Computed values

hybrid DFT (HSE06) predicts that a substitutional Ca impurity at the Sr site (4-fold site) in orthorhombic HfSrO3 in Cmcm (1 out of 8) has a theoretical max. energy gap near EF of 5.629 eV and a theoretical HOMO-LUMO gap of 5.629 eV. Experiment gives undoped HfSrO3 (cubic perovskite, Pm-3m) a band gap of 6.1 eV. hybrid DFT (HSE06) gives wurtzite InAs in P63mc a theoretical max. energy gap near EF of 0.408 eV and a theoretical HOMO-LUMO gap of 0.408 eV. As measured, InAs (wurtzite, P63mc) has a band gap of 0.44 eV (nanostructure, 300 K, polarized photocurrent spectroscopy). hybrid DFT (HSE06) gives a substitutional Na impurity at the Ba site in rhombohedral SrBa2TeO6 in R-3 (1 out of 8) a theoretical max. energy gap near EF of 4.940 eV, a theoretical HOMO-LUMO gap of 0.000 eV, a total magnetization of the cell of 1 μ_B and a maximum site-projected spin moment of 0.068 μ_B. r2SCAN+D3(BJ)-ATM gives rhombohedral InSc4Y2N7 in R-3m a theoretical max. energy gap near EF of 0.682 eV and a theoretical HOMO-LUMO gap of 0.682 eV. DFT (r2SCAN) predicts that a substitutional Bi impurity at the Se site (site 3 of 3) in monoclinic BaSe3 in Pc (1 out of 24) has a theoretical max. energy gap near EF of 0.790 eV and a theoretical HOMO-LUMO gap of 0.000 eV. Experiment gives undoped BaSe3 (P-421m) a band gap of 1.6 eV (powder, optical absorption edge). hybrid DFT (HSE06) gives rhombohedral WRb3O3F3 in R3 a theoretical max. energy gap near EF of 6.216 eV and a theoretical HOMO-LUMO gap of 6.216 eV. DFT (r2SCAN) gives a neutral vacancy on the In sublattice in rhombohedral ordered In0.25Ga0.75S in R3m (32-atom supercell) (remark: doubtful) a theoretical max. energy gap near EF of 0.271 eV. DD-RSH-CAM predicts that a neutral Se-on-Te antisite (next to 1 Mo and 2 W) in WMo3Se4Te4 in Pmm2 (24-atom cell) has a theoretical max. energy gap near EF of 1.194 eV and a theoretical HOMO-LUMO gap of 1.194 eV. MGGAC predicts that monoclinic Ca6Si2O in P21/c has a theoretical max. energy gap near EF of 0.848 eV and a theoretical HOMO-LUMO gap of 0.848 eV. hybrid DFT (HSE06) gives a neutral vacancy on the Se sublattice (next to 3 Ge and 3 Sn) in trigonal Sn2GeSeTe2 in P3m1 (48-atom supercell) a theoretical max. energy gap near EF of 0.314 eV and a theoretical HOMO-LUMO gap of 0.096 eV. DD-RSH-CAM predicts that trigonal Zr3S2Se4 in P3m1 has a theoretical max. energy gap near EF of 1.026 eV and a theoretical HOMO-LUMO gap of 1.026 eV. HSE06+D3(BJ) predicts that Sb substituting for Te (site 1 of 3) in Mo4S5Te3 in Pm (1 in 6) (remark: doubtful: a hybrid seldom loses a moment, so this one has probably kept a false state from its start) has a theoretical max. energy gap near EF of 0.887 eV, a theoretical HOMO-LUMO gap of 0.000 eV, a total magnetization of the cell of 0.000 μ_B and a maximum site-projected spin moment of 0.003 μ_B.